First-principles data

crystal, space group, case, functional, remark, result, measured
Mo2SSe3, P3m1, +3% biaxial strain in the (0001) plane, GFN1-xTB (tight binding), doubtful: it relaxed to a cell whose proportions differ from the given one's by over 8%, volume 21 Å³/atom, -
AgLaNCl, R3m, "+3% biaxial strain in the (0001) plane, other dimensions held", SevenNet-l3i5 (machine-learned potential), -, "energy relative to the unstrained cell 18.27 meV/atom; mean in-plane stress, positive in tension 4.435 GPa", -
rocksalt RbCl, Fm-3m, at 6 GPa, r2SCAN meta-GGA, -, volume 29 Å³/atom, RbCl (Fm-3m) at ambient pressure: volume 35.63 Å³/atom (diffraction)
Ni2PBr, P-6m2, on the lattice of Cu2PBr, rev-vdW-DF2, -, density of states within about 0.4 eV of the Fermi level 1.014 states/eV per atom; spin polarisation near the Fermi level -41.36 %; largest spin moment on one atom 0.928 μB, -
ScTeCl, -, "two-dimensional structure, +1.2% uniaxial strain in its plane, at right angles to a shortest lattice vector", r2SCAN meta-GGA, -, ionization energy 7.3 eV, -
ordered Mn5Ge1.5Si1.5, P-62m, -, DFT (PBE), -, volume 13 Å³/atom, -
InGa5N6, P3m1, "+3% biaxial strain in the (0001) plane, other dimensions held", DFT (PBEsol), -, calculated smallest direct gap 0.686 eV, -
Hg2PBr, R3m, "+3% biaxial strain in the (0001) plane, other dimensions held", DFT-LDA, -, calculated band gap 0.0 eV, -
Hf2NbN2, R3m, -, r2SCAN meta-GGA, "doubtful: the average over energy may be far from the value at the Fermi level itself, and can even change the other way", density of states within about 0.2 eV of the Fermi level 0.355 states/eV per atom, -
ordered TaW0.5Mo0.5Se4, Pmm2, +1.2% biaxial strain in the (010) plane, PBE+D3(BJ), -, "energy relative to the unstrained cell 3.417 meV/atom; mean in-plane stress, positive in tension 2.293 GPa", -
ordered SnS0.25Se1.75, C2, -, SevenNet-l3i5 (machine-learned potential), without LO-TO splitting, top optical phonon 309 cm-1, -
NaLaRu2O6, I-42m, +0.8% biaxial strain in the (001) plane, DFT (PBE), -, volume 12 Å³/atom, -